First-principles data

BaZn [P4/mmm], keeping the BaMg lattice by AM05 -> density of states N(E) averaged over approximately EF ± 0.2 eV 0.841 states/eV per atom, avg. Fermi velocity vF 5.450 10⁵ m/s
SrGaAlS4 [P4/nbm] by r²SCAN+D3(BJ)-ATM -> direction-averaged hole mass mh (harmonic mean) 0.906 mₑ, highest zone-center phonon frequency of the computed cell 474.7 cm-1
TaMoW8 [P-1] by r²SCAN+SOC -> formation energy per atom -0.05 eV per atom
scandium fluoride (ScF3) [Pm-3m] by HSE06 -> calculated bandgap energy 8.82 eV
MgMnCu4Si2S8 [Pm] by TASK -> magnetic moment 0.31 μB/atom
W3Ru [Fm-3m], keeping the Nb3Ru lattice by r2SCAN -> density of states N(E) averaged over approximately EF ± 0.2 eV 1.131 states/eV per atom, avg. Fermi velocity vF 3.843 10⁵ m/s
CoPdP [P4/nmm] by SevenNet-0 (machine-learned potential) (remark: without LO-TO splitting) -> maximum zone-center phonon frequency (no LO-TO splitting) 383 cm-1
NdScSi [I4/mmm] by r2SCAN -> volume 24.7 Å3/atom
BeZnS2 [P3m1] by PBEsol0 -> calculated smallest direct gap 5.028 eV
Be2Zn3S3Te2 [R3m] by r2SCAN -> calculated smallest direct gap 1.056 eV
SrCaP [P2/m] by HSE06+D3(BJ) -> density of states N(E) averaged over approximately EF ± 0.4 eV 0.408 states/eV per atom, highest zone-center phonon frequency of the computed cell 294.0 cm-1, formation energy referenced to the R-3m phases of Sr2P and Ca2P 1.022 meV atom⁻¹
Bi2Ge2O7 [C2/m] by HSE06 -> volume 14.9 Å3/atom
SrZrSb [I4/mmm] by HSE06 (remark: without LO-TO splitting) -> maximum zone-center phonon frequency (no LO-TO splitting) 207 cm-1
CaHfGeO5 [C2/c] by HSE06 -> volume 13.4 Å3/atom
TiTa4Mo [C2/m], +1.5% uniaxial strain along [100] by AM05 -> density of states N(E) averaged over approximately EF ± 0.2 eV 1.341 states/eV per atom
Mg2Y3Al [P-3m1] by PBEsol -> softest optical mode frequency at q = 0 (negative if unstable) 93.43 cm-1, phonon contribution to the basal-plane electrical resistivity at 300 K 52.97 μΩ·cm, phonon-limited resistivity along the c axis at 300 K 55.07 μΩ·cm, electron-phonon coupling constant λ 0.411, average distance an electron travels between collisions at 300 K 3.314 nm
VMn2 [I4/mmm] by LDA -> formation energy per atom -0.13 eV per atom
Ca2Al2In [Immm] by HSE06 -> volume 26.2 Å3/atom
InGa5BN7 [R3m] by PBEsol -> softest optical mode frequency at q = 0 (negative if unstable) 49.67 cm-1
Fe2P [I4/mcm] by r²SCAN+rVV10 -> volume 10.8 Å3/atom [observed: Fe2P (P-62m): volume = 11.42 Å³/atom (85 K, diffraction)]
MgTi5Al2 [Cmmm] by LDA -> density of states N(E) averaged over approximately EF ± 0.4 eV 1.028 states/eV per atom, formation energy referenced to the I4/mmm phases of Ti3Al and Mg3Al 56.14 meV atom⁻¹
Ti2TaAl3 [Cmmm] by HISS -> softest optical mode frequency at q = 0 (negative if unstable) 194.4 cm-1
Y2Pd2Ge [Immm] by SCAN -> density of states N(E) averaged over approximately EF ± 0.2 eV 0.565 states/eV per atom
beryllium hydride (BeH2) [I-42d], -1.2% axial strain in the [100] direction by BEEF-vdW -> total energy per atom referenced to zero strain 0.312 meV atom⁻¹, uniaxial stress (+ tensile, − compressive) -0.606 GPa